Calculated properties

We ran GGA-PBE on monoclinic Sr₂HfRuO₆ (space group C2/m) (-1% biaxial strain in the (001) plane) and found that its net spin moment is 0.20 μB/atom.

When rhombohedral GaFeO₃ (space group R3̄) (-4.5% uniaxial strain along [1-100]) is calculated with LDA, the net spin moment is 0.00 μB/atom. As measured, unstrained GaFeO3 (orthorhombic Pc2_1n, Pna21) has a saturation moment per atom of 0.09 μB (ceramic, 5 K, vibrating sample magnetometry).

When monoclinic Li₂Ni₁₁CdBi₇ (space group Pm) is calculated with GGA-PBE, the net spin moment is 0.00 μB/atom.

When tetragonal La₂CrVO₆ (space group P4/mmm) is calculated with PBE+U, the net spin moment is 0.50 μB/atom.

We ran GGA-PBE on hexagonal YMn₃CoB (space group P6/mmm) and found that its net spin moment is 1.13 μB/atom.

When HfVSe4 (space group P-3m1) (+2% biaxial strain in the (0001) plane, other dimensions held) is calculated with GGA-PBE, the net spin moment is 0.19 μB/atom.

When tetragonal Pt₃Fe (space group P4/mmm) (+1.6% uniaxial strain along [100], other dimensions held) is calculated with LDA, the net spin moment is 0.00 μB/atom. In the lab, unstrained Fe0.25Pt0.75 (alloy, Fm-3m) shows a saturation moment per atom of 0.94 μB (4.2 K, magnetization).

We ran PBE+U on rhombohedral Sr₃InFeO₆ (space group R3̄c) and found that its net spin moment is 0.00 μB/atom.